First-principles data

## AlGaGeZr (space group I-4m2, no. 119)
r2SCAN results
calculated band gap: 0.00 eV

## Mg3CdTe4 (space group P-4m2)
HSEsol results
calculated band gap: 2.70 eV
experiment: Mg3CdTe4 (alloy, F-43m): band gap 2.8 eV (film)